Computed values

Sb2SeSI2 [No. 26] was studied in PBE+D3(BJ), where its volume equals 30 Å³ per atom. ordered PbSe0.25S0.75 [No. 221] was studied in MACE-MPA-0 (machine-learned potential), where its volume equals 28 Å³ per atom. Within PBE+D3(BJ), Bi2Te2S [R3m] is found to have a volume of 31 Å³ per atom. When Bi2Te2S (R-3m) is measured, the volume is 32.48 Å³/atom (diffraction). α-GeSe was studied in rev-vdW-DF2, where its volume equals 24 Å³ per atom. As measured, it has a volume of 22.91 Å³/atom (diffraction). TaW [No. 221] was studied in EAM (force field), where its volume equals 17 Å³ per atom. La3Ac [No. 221] was studied in r²SCAN, where its volume equals 39 Å³ per atom. InGaAsN [No. 24] was studied in PET-OMAD-S (machine-learned potential), where its volume equals 18 Å³ per atom. Within PET-MAD-S 1.6 (machine-learned potential), ordered W0.5Mo0.5N [No. 58] is found to have a volume of 10 Å³ per atom. VTaO4 [F222] was studied in r²SCAN, where its volume equals 12 Å³ per atom. Within PBE, AlIn2GaTe4 [No. 23] is found to have a volume of 31 Å³ per atom. Within PBE, Li3AgBe4P4 [No. 107] is found to have a volume of 14 Å³ per atom. Cu3Al4 [No. 12] was studied in PET-MAD-S 1.6 (machine-learned potential), where its volume equals 14 Å³ per atom. Sb2SSeTe [R3m] was studied in MACE-MPA-0+D3(BJ) (machine-learned potential), where its volume equals 27 Å³ per atom. Within MACE-MPA-0+D3(BJ) (machine-learned potential), IrCoSi2 [No. 4] is found to have a volume of 12 Å³ per atom. Within PBE+D3(BJ), Fe2STe [P21/m] (remark: doubtful) is found to have a volume of 19 Å³ per atom. Within SevenNet-l3i5+D3(BJ) (machine-learned potential), YScF6 [C2] is found to have a volume of 19 Å³ per atom. Within PET-OMat-S (machine-learned potential), CuAu-type NiPt is found to have a volume of 13 Å³ per atom. Ca4PSbO [No. 107] was studied in PBEsol, where its volume equals 23 Å³ per atom. Within SevenNet-l3i5+D3(BJ) (machine-learned potential), Mg2TiGeO6 [R3] is found to have a volume of 10 Å³ per atom. Within LDA, Zr2GeSi3N8 [C2/m] is found to have a volume of 10 Å³ per atom. cubic BaTiO3 [Pm-3m] was studied in SevenNet-l3i5+D3(BJ) (machine-learned potential), where its volume equals 13 Å³ per atom. As measured, it has a volume of 13.61 Å³/atom (diffraction). AlIn2GaO6 [No. 146] was studied in MACE-MPA-0+D3(BJ) (machine-learned potential), where its volume equals 11 Å³ per atom. body-centered cubic Nb was studied in PBEsol, where its volume equals 17 Å³ per atom. In experiments on it, the volume is 18.56 Å³/atom (diffraction). Within PET-OMAD-S (machine-learned potential), ilmenite-type LiTaO3 [R-3] is found to have a volume of 11 Å³ per atom. In experiments on LiTaO3 (R3c), the volume is 10.56 Å³/atom (diffraction).